## calcium gallogermanate (#150), (10-11) face
r2SCAN results
specific surface energy: 1.10 J/m2

## zirconium mercury carbide (Zr4Hg2C3) (#164)
r2SCAN results
bulk modulus B: 141 GPa

## cesium yttrium telluride (CsYTe4) (#125), elements: metals
r2SCAN+rVV10 results
energy cost of the most favourable interchange of two atoms of different species: 3.14 eV

## Hf2TaO2N3 (#63)
HSE06 results
cell volume per atom: 13.5 Å³ per atom

## Zr3Ge2As (#119), (001) face
r2SCAN results
specific surface energy: 0.59 J/m2

## Ta6Au3N2 (C2/m)
r2SCAN results
orientationally averaged coefficient of linear thermal expansion α_L at 300 K from fully quasiharmonic r²SCAN calculations: 9.2 ppm/°C
fraction of the positive contribution to thermal expansion canceled by modes with negative Grüneisen parameters at 300 K (r2SCAN): 0.00 %

## RuGe8Te2 (#164)
r2SCAN results
shear modulus: 47 GPa
E-modulus: 117 GPa

## cesium nickel germanide (CsNi3Ge4) (#166), no spin
r2SCAN+rVV10 results
density ρ: 6.50 g/cc
cohesive energy E_c: 4.16 eV per atom
total DOS at the Fermi energy: 0.443 per eV per atom

## Sr3RhZn2 intermetallic (#62)
r2SCAN+rVV10 results
cell volume per atom: 29.5 Å³ per atom

## CaLaTaO4F2 (#2)
HSE06 results
calculated energy gap: 5.94 eV

## Ti3Os4Si (Im-3m)
r2SCAN results
⟨γ⟩_Wulff: 3.07 J/m2
flatness of the crystal's equilibrium form: 1
elongation of the Wulff polyhedron: 1
sphericity (Wulff construction): 0.96
formation energy at a particle size of 5 nm: -0.407 eV per atom

## Hf3CoIrCuInSb2 (#156), (11-20) face, no spin
r2SCAN results
work function Φ: 4.12 eV

## Zn2Mn6Sb16O33 (#1)
r2SCAN+U results
largest atom-resolved magnetic moment: 4.21 Bohr magnetons
spontaneous magnetization: 0.00 T
E(lowest non-FM order) − E(FM): -20 meV per magnetic atom

## Sc7O6N3 (P-31m)
HSE06 results
calculated energy gap: 3.02 eV

## Cu2Al2W3MoO16 (#1)
HSE06 results
cell volume per atom: 10.7 Å³ per atom

## tantalum niobium nitride (Ta7Nb12N20) (#187)
r2SCAN results
net spin moment: 0.00 Bohr magnetons per atom

## MgHgO2 (R-3m), Li on Mg's site
the study of a defect (r2SCAN, against HSE06's band edges, with one trapped carrier's self-interaction removed) results
defect formation energy E_f (E_F at midgap, most favorable chemical potentials): 1.51 eV

## zirconium titanium carbide (Zr2TiC2) (#164)
r2SCAN+rVV10 results
shear modulus: 56 GPa
E-modulus: 150 GPa

## strontium magnesium telluride (SrMgTe2) (#10)
r2SCAN+rVV10 results
formation energy: -1.44 eV per atom

## Li2TiS3 (C2/m)
r2SCAN+rVV10 results
cell volume per atom: 16.2 Å³ per atom

## barium lithium hydride (#221)
r2SCAN results
bulk modulus B: 39 GPa

## Fe4Pt5 intermetallic (#139)
r2SCAN results
largest atom-resolved magnetic moment: 3.31 Bohr magnetons
spontaneous magnetization: 1.36 T
Fermi-level spin polarization magnitude: 55 %
E(lowest non-FM order) − E(FM): 45 meV per magnetic atom

## silver zinc gallium selenide (AgZn2GaSe4) (#121), face: (1 1 2)
r2SCAN+rVV10, with faces that a learned potential relaxed and DFT didn't results
E_f (5 nm NP, from slabs relaxed by MLIP, not DFT): -0.562 eV per atom

## MnAu3Sn4 intermetallic (#164)
r2SCAN results
formation energy: -0.13 eV per atom

## Ba5Ge3O (P4/ncc)
r2SCAN+rVV10 results
density ρ: 5.14 g/cc
energy above the convex hull of competing phases: 56 meV/atom
cohesive energy E_c: 4.05 eV per atom
total DOS at the Fermi energy: 0.36 per eV per atom

## palladium boride (Pd6B) (#31)
RPBE results
O adsorption energy (RPBE): 0.38 eV
adsorption energy of CO calculated with the RPBE functional: -1.65 eV
RPBE ΔΔE_ads (O − CO): 2.02 eV

## BaYPd2 intermetallic (#59)
r2SCAN results
specific surface energy of the easiest face in its most favourable termination: 0.22 J/m2
WF of the most easily formed facet in its most stable termination: 1.87 eV

## silver gold telluride (AgAuTe4) (#13)
r2SCAN+rVV10 results
bulk modulus B: 37 GPa
lab value: bulk modulus 41.1 GPa (low-pressure monoclinic P2/c, single crystal, 300 K, high-pressure XRD)

## La7Ni8ScO16(O2)8 (#1)
r2SCAN+U results
cell volume per atom: 12.7 Å³ per atom

## KLiY2Ge2S6 (P21/m)
r2SCAN+rVV10 results
density ρ: 3.20 g/cc
cohesive energy E_c: 4.63 eV per atom

## HfTiRh2 intermetallic (#139)
r2SCAN results
formation energy: -0.81 eV per atom

## 9R-carborundum (#160), (11-20) face, against: water
band alignment (HSE06, as a correction to r2SCAN+rVV10) results
energy difference E_C − E(H⁺/H₂) at pH 7 (HSE06, vacuum scale): 0.83 eV
VBM offset below the O₂/H₂O redox level at pH 7 (HSE06): 1.14 eV
limiting overpotential available for splitting neutral water on the most stable crystal face at the HSE06 level: 0.83 eV